Within GFN1-xTB (tight binding), ZB GaAs (+2% uniaxial deformation along [111]) is found to have a strain energy per atom of 2.677 meV/atom and a σ_uniaxial (tensile > 0) of 1.787 GPa.
tetragonal GdLaCu4Sn4 in P4mm was studied in PBE+U, where its maximum spin magnetic moment on a single atom equals 6.930 μ_B.
NbP in I41md was studied in r²SCAN, where its second-order elastic constant C44 equals 107.1 GPa, its Poisson's ratio (Voigt–Reuss–Hill average) equals 0.258, its longitudinal acoustic velocity (polycrystalline average) equals 7.317 km s⁻¹, its transverse sound velocity v_t of the polycrystalline aggregate equals 4.179 km s⁻¹ and its Debye temperature from elastic constants equals 549.4 K. Experimentally, it has a C44 of 109 GPa (tetragonal non-centrosymmetric, single crystal, 77 K, ultrasound pulse-echo).
cubic Zr3N4 in I-43d was studied in GGA-PBE, where its mean atomic volume equals 16.1 Å^3/atom.
Within GGA-PBEsol, tetragonal CuMnSb in I-4m2 (+1% uniaxial deformation along [110]) is found to have an average transverse strain of -0.398 %.
trigonal Rb2PdC2 in P-3m1 ((0001) in-plane biaxial strain of -1.5%) was studied in GGA-PBE, where its computed minimum direct band gap equals 1.601 eV. Experimentally, unstrained Rb2PdC2 (P-3m1) has a smallest direct gap of 2.77 eV (powder, diffuse reflectance).
Within SCAN, HfNbAlC in P-6m2 (remark: doubtful: it includes the strain energy of another functional's geometry) is found to have an E_f of -0.69 eV per atom.
Within GGA-PBE, CeNiSi2 in Cmcm (-3% biaxial strain in the (001) plane) is found to have a mean atomic volume of 16.4 Å^3/atom.
Within r²SCAN, tetragonal MgGeO3 in P4mm (at 0.5 GPa) is found to have a computed minimum direct band gap of 3.074 eV. In the lab, MgGeO3 (Pbca) at ambient pressure shows an optical gap of 5.68 eV (polycrystal, 295 K, diffuse reflectance).
Mo2S3Se in P3m1 (+3% biaxial strain in the (0001) plane) was studied in LDA (remark: doubtful: the gap is so narrow that the bands may be inverted), where its direction-averaged hole mass m_h (harmonic mean) equals 0.631 mₑ.
Within GGA-PBEsol, MgYLuO4 in I4mm (remark: doubtful) is found to have a direction-averaged hole mass m_h (harmonic mean) of 1.367 mₑ.
trigonal InGa5PAs5 in P3m1 was studied in GGA-PBEsol (remark: doubtful: the gap is so narrow that the bands may be crossed or inverted), where its computed VBM–CBM gap equals 0.04 eV.
trigonal ordered In0.625Ga0.375Se0.75S0.25 in P3m1 (+1.6% uniaxial deformation along [0001]) was studied in HSE06@PBE, where its computed minimum direct band gap equals 1.279 eV.
Within GGA-PBE, a 2D slab of CaSn3O4 (remark: doubtful) is found to have an IP of 5.09 eV.
hexagonal HfTa5N6 in P-6m2 was studied in r²SCAN, where its mean atomic volume equals 10.8 Å^3/atom.
Within RPBE, tetragonal TiNbO4 in I-4m2 is found to have a net spin moment of 0.10 μB/atom.
ilmenite-type ZnSiO3 in R-3 was studied in GGA-PBEsol, where its computed minimum direct band gap equals 4.109 eV.
Within TPSS, tetragonal PbCaTi2O6 in I-42m is found to have an E_f of -2.78 eV per atom.
6H-SiC in P63mc (+1.6% biaxial strain in the (0001) plane, other dimensions held) was studied in Vashishta (force field), where its strain energy per atom equals 8.264 meV/atom and its average in-plane normal stress (+ tensile, − compressive) equals 7.682 GPa.
trigonal Sc2InN3 in P-3m1 was studied in GW (G₀W₀@PBE), where its computed VBM–CBM gap equals 2.05 eV.
Within PW91, tetragonal Ba2TiNbO6 in P4/mmm (in the Sr2TiNbO6 lattice) (remark: doubtful: the k-mesh, or the interpolation on it, may be too coarse) is found to have a mean density of states in a window of roughly ±0.2 eV centred on E_F of 0.186 states/eV per atom.
orthorhombic Ta2O5 in Pmmn ((001) in-plane biaxial strain of -1%) was studied in GGA-PBE, where its unit-cell edge length a equals 3.831 Å, its unit-cell edge length b equals 12.99 Å, its unit-cell parameter c equals 3.930 Å, its ρ equals 7.502 g cm⁻³, its mean distance to the closest neighbouring atom equals 1.901 Å and its shortest Ta–X distance (X in the first shell) equals 1.857 Å. Experiment gives unstrained Ta2O5 (phase not stated) a density of 8.24 g/cm³.
Within r²SCAN, Sn6PAs3 in R-3m is found to have an E_f of 0.28 eV per atom.
La4P2O3 in P-6m2 was studied in HSEsol (remark: doubtful: the step to a band edge, which was taken from another method's bands, may not hold here), where its computed VBM–CBM gap equals 0.00 eV.
tetragonal Ni2NF in P-4m2 was studied in revTPSS (remark: doubtful: it includes the strain energy of another functional's geometry), where its E_f equals -0.26 eV per atom.
Within GGA-PBE, cubic AgSe3 in Im-3m is found to have a computed VBM–CBM gap of 0.00 eV.
cubic Mg3Tm in Pm-3m was studied in r2SCAN+rVV10, where its mean atomic volume equals 25.6 Å^3/atom.
tetragonal SnZnO2 in P4mm was studied in r²SCAN (remark: doubtful), where its direction-averaged hole mass m_h (harmonic mean) equals 1.094 mₑ.
Within GGA-PBEsol, rhombohedral ordered Mg0.5Zn0.5O in R3m ((0001) in-plane biaxial strain of -0.8%) is found to have a mean atomic volume of 11.7 Å^3/atom.
hexagonal TlGaSe2 in P-6m2 was studied in PBE+D3(BJ), where its ρ equals 6.495 g cm⁻³, its mean distance to the closest neighbouring atom equals 2.595 Å, its unit-cell edge length a equals 3.950 Å, its unit-cell parameter c equals 16.35 Å and its mean distance between the thallium site and the 4 closest atoms equals 2.735 Å. In experiments on TlGaSe2 (C2/c), the density is 6.4 g/cm³.
Within GGA-PBEsol, a sheet of Ta3NbS8 (+2% biaxial strain in its plane) is found to have a mean distance to the closest neighbouring atom of 2.471 Å, a vertical height h between the lowest and highest atoms of 3.094 Å, a shortest S–X distance (X in the first shell) of 2.465 Å and a longest S bond length in the first coordination shell of 2.497 Å.
cubic CsPbBr3 in Pm-3m was studied in PBEsol+D3(BJ), where its computed minimum direct band gap equals 1.632 eV.